DFT results

| formula | space group | system | measured | functional | result |
|---|---|---|---|---|---|
| SrMgPtSi2 | F222 | - | - | TM | density of states within about 0.4 eV of the Fermi level 0.349 states/eV per atom |
| eta-Mn3N2 | - | uniaxial strain ε = -0.8% along [001] | unstrained Mn3N2 (I4/mmm): ordered moment = 3.4 μB (for Mn, 11 K, neutron powder diffraction) | r²SCAN | density of states within about 0.4 eV of the Fermi level 0.307 states/eV per atom; highest zone-centre vibration of the computed cell 656.9 cm⁻¹; largest spin moment on one atom 3.525 μB |
| Ta4Si3GeS4 | #121 | - | - | rev-vdW-DF2 | density of states within about 0.4 eV of the Fermi level 0.416 states/eV per atom |
| NbTiGe2As2 | #99 | - | - | LDA | density of states within about 0.4 eV of the Fermi level 0.301 states/eV per atom |